Benchmark for β-acetonitrile (C2H3N)

Volume. Measurements give 10.74 Å³/atom (206 K, diffraction). Calculations give 9.868 Å³/atom with CHGNet 0.3.0+D3(BJ) (machine-learned potential), 9.113 Å³/atom with vdW-DF3-opt1, 9.68 Å³/atom with PET-OMat-S+D3(BJ) (machine-learned potential), 9.387 Å³/atom with rVV10, 9.188 Å³/atom with SevenNet-0+D3(BJ) (machine-learned potential), 10.07 Å³/atom with HSE06+D3, 9.501 Å³/atom with r²SCAN+D3(BJ), 8.278 Å³/atom with DFT-LDA, 9.625 Å³/atom with r²SCAN+D4 and 8.952 Å³/atom with PBEsol+D3(BJ).